DFT (PBE) predicts that ZrSi3C4 (space group #156) has a D_calc of 3.89 g/cm³, an E_hull (compound itself excluded from the hull) of 341 meV per atom and a cohesive energy (E_coh) of 6.44 eV per atom.
r2SCAN+U gives CoMn2F6 (space group #2) a ΔE_f of -2.68 eV per atom.
DFT (r2SCAN) gives YAlGeO5 (space group Pbam) a net magnetic moment μ of 0.00 μB per atom.
DFT (r2SCAN) predicts that LaOsIrB2 (space group #15) has a volume per atom of 15.4 Å3/atom.
DFT (r2SCAN) predicts that Gd2Th5O13 (space group P1) has a D_calc of 9.20 g/cm³ and an E_hull (compound itself excluded from the hull) of 46 meV per atom.
Experimentally, Ag3SbS3 (R3c) has a formation enthalpy of -141 kJ/mol (powder, 298 K, EMF with solid electrolyte). hybrid DFT (HSE06) predicts that pyrargyrite silver thioantimonite has a ΔE_f of -0.21 eV per atom.
r2SCAN+U predicts that Li5Fe2O8 (space group P2) has a volume per atom of 8.9 Å3/atom.
DFT (r2SCAN) predicts that YCu2Be3 (space group #191) has a volume per atom of 12.8 Å3/atom.
Experiment gives LiBH4 (Pnma) a density of 660 kg/m³ (298 K). DFT (r2SCAN) predicts that hexagonal LiBH4 (space group P63mc) has a D_calc of 0.66 g/cm³, an E_hull (compound itself excluded from the hull) of 35 meV per atom and a cohesive energy (E_coh) of 3.19 eV per atom.
hybrid DFT (HSE06) predicts that Hg3TeI2 (space group #1) has a computed min. direct gap of 1.62 eV.
DFT (r2SCAN) predicts that Th2FeSb2 (space group #224) has a ΔE_f of -0.67 eV per atom.
DFT (HSE06) gives CdFeF4 (space group I41/a) (start: HSE06) a HSE06 generalized Kohn–Sham gap underlying the G₀W₀ calculation of 2.29 eV.
DFT (r2SCAN) gives lithium hexafluorotantalate (space group #148) a computed min. direct gap of 7.17 eV.
Measurements on La2CuO4 (Cmce) find a density of 7.03 g/cm³ (single crystal, annealed in N2). DFT (r2SCAN) predicts that lanthanum cuprate (space group #64) has a D_calc of 7.07 g/cm³, an E_hull (compound itself excluded from the hull) of 25 meV per atom and a cohesive energy (E_coh) of 6.15 eV per atom.
r2SCAN+U gives RaFeO3 (space group #166) a D_calc of 7.98 g/cm³, an E_hull (compound itself excluded from the hull) of 13 meV per atom and a N(E_F) of 0.15 per eV per atom.
r2SCAN+U linear response gives lithium manganese(III) oxide (space group #59) (transition: Néel) a linear-response MFA antiferromagnetic transition temperature T_N of 335 K, a Curie-Weiss temperature from linear response of -361 K, a linear-response magnon bandwidth W of 47 meV and a linear-response magnon speed of 22.4 km/s.
DFT (PBE) predicts that Y3FeC (space group #63) has a net magnetic moment μ of 0.00 μB per atom.
DFT (r2SCAN) predicts that Ta2Nb3Os4 (space group I4/mmm) has a volume per atom of 16.4 Å3/atom.
r2SCAN+rVV10 predicts that EuIF (space group P4/nmm) has a computed min. direct gap of 1.36 eV.
DFT (PBE) predicts that GdNiSi (space group #187) has a largest atomic magnetic moment of 6.99 μ_B, a saturation magnetic polarisation J_s of 1.50 T, a modulus of the electron spin polarization P(E_F) of 9 % and an energy of the lowest non-ferromagnetic order relative to the ferromagnetic state of 4 meV per magnetic atom.
r2SCAN+rVV10 predicts that HgCdTe2 (space group #122) has a D_calc of 6.81 g/cm³, an E_hull (compound itself excluded from the hull) of 5 meV per atom and a cohesive energy (E_coh) of 2.10 eV per atom.
DFT (r2SCAN) gives Sr2PO3F3 (space group #9) a computed E_g of 6.08 eV.
r2SCAN+rVV10 predicts that Rb2MgSiS4 (space group #122) has a volume per atom of 24.4 Å3/atom.
DFT (r2SCAN) predicts that CaEu4N3 (space group R-3m) (remark: the magnetic order is undecided) has a largest atomic magnetic moment of 6.65 μ_B, a saturation magnetic polarisation J_s of 1.89 T, a modulus of the electron spin polarization P(E_F) of 88 % and an energy of the lowest non-ferromagnetic order relative to the ferromagnetic state of 1 meV per magnetic atom.